Simulation summary

Task: estimate the HSE06@PBE result for GaAl2PAs2 [P3m1].
Answer: calculated smallest direct gap 2.178 eV

Task: estimate the LDA result for the (110) surface of rock-salt PbSe [Fm-3m] (8.7 Å film).
Answer: average nearest-neighbor distance 2.825 angstrom, film thickness measured between the outermost atomic centers 6.262 angstrom and minimum interatomic distance 2.821 angstrom

Task: estimate the PET-MAD-S 1.6 (machine-learned potential) result for the (010) HfZr2CN2 surface [Immm, orthorhombic] (9.2 Å film).
Answer: γ_surf 1.59 J/m2

Q: What does PBE+D3(BJ) give for an As atom occupying a Se lattice site in PtSeTe [P3m1, trigonal] (1 in 9) (remark: doubtful)?
A: The electronic DOS in a window of about ±0.4 eV centered on the Fermi energy is 0.309 states/eV per atom.

Q: What does WC give for the (100) surface of InAlO3 [C2/m] (12.6 Å film) (remark: doubtful: it includes the strain energy of another functional's geometry)?
A: The γ_surf is 0.58 J/m2.

Q: What does LDA give for ordered LaPd2As1.5P0.5 [Amm2, orthorhombic]?
A: The cell volume per atom is 18.2 Å³ per atom.

Task: estimate the SevenNet-l3i5 (machine-learned potential) result for ordered LuAl0.5Ga0.5B4 [Amm2, orthorhombic].
Answer: formation enthalpy -0.42 eV atom⁻¹

Task: estimate the PET-OMAD-S+D3(BJ) (machine-learned potential) result for ordered Hf0.75Zr0.25SiSe [I4mm, tetragonal].
Answer: incompressibility 128 GPa

Q: What does PBE give for ordered Ta1.5Nb0.5O5 [Amm2, orthorhombic]?
A: The calculated maximum bandgap in the neighbourhood of the Fermi energy is 2.727 eV and the calculated gap between the highest occupied and lowest unoccupied levels is 2.727 eV.

Q: What does PBE give for CrTaC2 [R-3m, rhombohedral]?
A: The electronic DOS in a window of about ±0.2 eV centered on the Fermi energy is 0.490 states/eV per atom, the mean Fermi speed is 3.874 10⁵ m/s, the DOS spin polarization near EF is 29.96 % and the largest on-site spin moment is 1.811 Bohr magnetons.

Task: estimate the PBEsol result for an As atom occupying a Se lattice site in a sheet of VSe2 (vanadium(IV) selenide) (4.17% As).
Answer: electronic DOS in a window of about ±0.4 eV centered on the Fermi energy 0.616 states/eV per atom, DOS spin polarization near EF 3.71 %, M_tot per cell 6.878 Bohr magnetons and largest on-site spin moment 0.643 Bohr magnetons

Q: What does RPBE give for the (001) B20 manganese silicide surface (4.5 Å film)?
A: The net magnetization is 1.17 Bohr magnetons per atom.

Task: estimate the HSE06 result for NaH [I4/mmm] (under +1% of biaxial strain in the (001) plane).
Answer: calculated maximum bandgap in the neighbourhood of the Fermi energy 4.784 eV and calculated gap between the highest occupied and lowest unoccupied levels 4.784 eV

Task: estimate the MACE-MPA-0 (machine-learned potential) result for a Hg atom occupying a Cd lattice site (site 3 of 4) in MgCd4ZnS6 [P3m1, trigonal] (1 in 16).
Answer: substitution energy E_sub 1.05 eV

Q: What does r2SCAN+D3(BJ)-ATM give for K2La2Zr3SnO12 [I4mm, tetragonal]?
A: The formation enthalpy is -3.25 eV atom⁻¹.

Task: estimate the PW91 result for AgCuMn2Sb2 [P-4m2, tetragonal].
Answer: electronic DOS in a window of about ±0.4 eV centered on the Fermi energy 0.453 states/eV per atom and largest on-site spin moment 3.885 Bohr magnetons

Task: estimate the PBEsol result for the (100) TlInBi2 surface [Pmma, orthorhombic] (9.7 Å film).
Answer: average nearest-neighbor distance 3.224 angstrom, film thickness measured between the outermost atomic centers 7.674 angstrom and minimum interatomic distance 3.103 angstrom

Q: What does SevenNet-l3i5+D3(BJ) (machine-learned potential) give for chalcopyrite silver gallium disulfide?
A: The cell volume per atom is 21.3 Å³ per atom.
As measured, it has a volume of 21.15 Å³/atom (diffraction).

Q: What does PBE give for the (010) AgAlSSe surface [Cc, monoclinic] (12.5 Å film)?
A: The γ_surf is 0.34 J/m2.

Q: What does PBEsol give for a neutral Sb-on-P antisite in ordered InP0.5Sb0.5 [R3m, rhombohedral] (28-atom cell)?
A: The average nearest-neighbor outward relaxation at the defect site is 0.203 angstrom and the maximum host-atom displacement Δr_max is 0.233 angstrom.

Task: estimate the r2SCAN result for CoNiGe2 [Pmc21].
Answer: cell volume per atom 13.1 Å³ per atom

Task: estimate the PBE result for a sheet of As4S2OSe3.
Answer: average nearest-neighbor distance 2.317 angstrom, vertical height h between the lowest and highest atoms 5.126 angstrom, lattice parameter a 3.586 angstrom, unit-cell parameter b 9.733 angstrom, ⟨dNN⟩ for S 2.295 angstrom and ⟨dNN⟩ for O 1.992 angstrom

Task: estimate the r2SCAN+rVV10 result for the (110) rock-salt lead monosulfide surface (18.8 Å film).
Answer: valence band maximum below the vacuum level 4.37 eV
In experiments on PbS (Fm-3m), the ionisation energy is 5 eV (photoemission threshold).

Q: What does optB88-vdW give for a sheet of NbZrS2Te2 [P2/m, monoclinic] (2 layers)?
A: The cleavage energy is 0.45 J/m2.

Task: estimate the PBEsol result for the (100) ordered W0.5Mo0.5N surface [Pnnm, orthorhombic] (4.9 Å film).
Answer: work function 4.55 eV

Q: What does LDA give for the (001) CuAl4 surface [Immm, orthorhombic] (14.0 Å film) (remark: doubtful: it includes the strain energy of another functional's geometry)?
A: The γ_surf is 1.06 J/m2.

Q: What does SevenNet-0 (machine-learned potential) give for Ba2SrTi3O9 [P-3m1] (remark: doubtful: the cell and its end members may not have kept one structure)?
A: The ΔE_mix vs. Pm-3m BaTiO3 and Pm-3m SrTiO3 is 4.861 meV atom⁻¹.

Q: What does PBE give for the (11-20) ordered PbS0.5Se0.5 surface [R-3m, rhombohedral] (6.5 Å film)?
A: The average nearest-neighbor distance is 2.939 angstrom, the film thickness measured between the outermost atomic centers is 4.299 angstrom and the minimum interatomic distance is 2.901 angstrom.

Task: estimate the EAM (force field) result for CoNiAl2 [Cmcm, orthorhombic].
Answer: lowest zone-center optical phonon frequency (negative if imaginary) 144.4 cm⁻¹

Q: What does PBE give for GdScO3 [Pnma]?
A: The largest on-site spin moment is 6.788 Bohr magnetons.

Q: What does r2SCAN give for HfZr2S6 [P-3m1, trigonal]?
A: The cell volume per atom is 19.5 Å³ per atom.

Task: estimate the PBE result for the (111) L12 AuCu3 surface (6.6 Å film).
Answer: calculated band gap 0.00 eV
In experiments on bulk AuCu3 (Pm-3m), the band gap is 0 eV (a metal, no gap).